Computed values

Task: estimate the r²SCAN+rVV10 result for Br₆MoNa₂ (R3̄) (-3% [112̄0] uniaxial strain).
Answer: lowest zone-center optical phonon frequency (negative if imaginary) 30.81 1/cm

Task: estimate the HISS result for In₅Mg₃Ni₄ (P4̄3m).
Answer: average volume per atom 19.0 Å3/atom

Q: What does HSE06 give for B₃CHf₄ (P4/mmm)?
A: The DOS within ~0.2 eV of E_F is 0.300 states/eV per atom.

Task: estimate the GW (G0W0@PBEsol) result for SbOF (Pna21).
Answer: calculated electronic band gap 5.27 eV

Q: What does r2SCAN give for CoGa₂LaZn (I4̄m2) (remark: without LO-TO splitting)?
A: The top zone-centre optical mode is 216 1/cm.

Task: estimate the SevenNet-0 (machine-learned potential) result for Ni₄RhTa (F4̄3m).
Answer: bulk elastic modulus 226 GPa

Q: What does PET-OMAD-S (machine-learned potential) give for Ga5P2As2Sb (R3m) (+0.5% biaxial strain in the (10-10) plane)?
A: The lowest zone-center optical phonon frequency (negative if imaginary) is 37.64 1/cm.

Task: estimate the PBEsol result for rock-salt InP (Fm-3m) (-2.25% uniaxial strain along [111], other dimensions held) (remark: without LO-TO splitting).
Answer: top zone-centre optical mode 187 1/cm
Measurements on unstrained InP (zincblende, F-43m) find a highest zone-centre phonon of 308.2 cm⁻¹ (4.2 K, quoted from earlier work).

Task: estimate the rMS-RPBEl result for TiPtHg (P4/nmm) (+2.4% shear strain between [100] and [001]).
Answer: DOS within ~0.2 eV of E_F 0.783 states/eV per atom, E_strain 0.971 meV/atom and shear component of the stress tensor 0.896 GPa

Q: What does DSH give for β-tungstia (Pbcn) (+1% uniaxial deformation along [100], cell otherwise fixed)?
A: The calculated electronic band gap is 3.63 eV.
Measurements on unstrained WO3 (P21/c) find a band gap of 2.6 eV.

Q: What does MACE-MPA-0+D3(BJ) (machine-learned potential) give for As₂BaHfO₈ (P3̄)?
A: The lowest zone-center optical phonon frequency (negative if imaginary) is 58.51 1/cm.

Task: estimate the SCAN+rVV10 result for GaTaTiW (F4̄3m) (same cell size and shape as TiTaWAl) (remark: doubtful: the average over energy may be far from the value at the Fermi level itself, and can even change the other way).
Answer: DOS within ~0.2 eV of E_F 0.367 states/eV per atom

Task: estimate the HISS+SOC result for La₂O₁₂Ta₂Y₃ (C2/m) (remark: doubtful: a missing or small moment may come from starting with too little spin, or none).
Answer: calculated electronic band gap 0.00 eV

Q: What does SevenNet-l3i5 (machine-learned potential) give for KLuTe₂ (R3̄m) (remark: without LO-TO splitting)?
A: The top zone-centre optical mode is 131 1/cm.

Task: estimate the r2SCAN result for B₄ScV (Immm) (same cell size and shape as ScTaB₄).
Answer: calculated electronic band gap 0.00 eV

Task: estimate the r2SCAN result for Ag3AuSe2 (R-3c).
Answer: E_f -0.10 eV per atom
When Ag3AuSe2 (I4132) is measured, the formation enthalpy is -77.17 kJ/mol (powder, 298.15 K, EMF of solid-state galvanic cells).

Task: estimate the r2SCAN result for Ba₄CuPt₂Sb₄Zn (Imm2) (-3% [001] uniaxial strain) (remark: without LO-TO splitting).
Answer: top zone-centre optical mode 198 1/cm

Task: estimate the MACE-MPA-0 (machine-learned potential) result for Cs₂O₈PbSSe (R3m).
Answer: E_f -1.58 eV per atom

Task: estimate the HSE06 result for AuNbTi (P4/nmm).
Answer: E_f -0.29 eV per atom

Q: What does HISS+SOC give for CuZnSb (Cmcm) (on the lattice of CuZnBi)?
A: The calculated electronic band gap is 0.00 eV.

Q: What does PBEsol give for GaInMg₃O₆ (R3m)?
A: The C33 is 222.6 GPa, the C44 is 52.10 GPa, the Poisson's ratio (Hill) is 0.333, the longitudinal sound velocity v_l (polycrystalline) is 6.865 km s⁻¹, the transverse acoustic velocity v_T in polycrystalline form is 3.434 km s⁻¹ and the Debye temperature (elastic) is 503.7 K.

Task: estimate the HISS result for AuLiNb (Cmme) (P = 6 GPa).
Answer: average volume per atom 15.4 Å3/atom

Q: What does r2SCAN give for Ba₂InNi₂ (R3̄m) (P = 1 GPa) (remark: without LO-TO splitting)?
A: The top zone-centre optical mode is 220 1/cm.

Q: What does r2SCAN give for Sr3V2O8 (R-3m) (-3% biaxial strain in the (10-10) plane)?
A: The cell parameter a is 5.703 Å, the unit cell dimension c is 19.51 Å, the ρ_calc is 4.613 g/cm³, the mean distance to the closest neighbouring atom is 1.862 Å, the shortest bond length from V to its first coordination sphere is 1.679 Å and the largest V–ligand distance in the first coordination shell is 1.725 Å.
Measurements on unstrained Sr3V2O8 (R-3m) find a = 5.62, c = 20.113 Å (powder, 295 K, X-ray diffraction).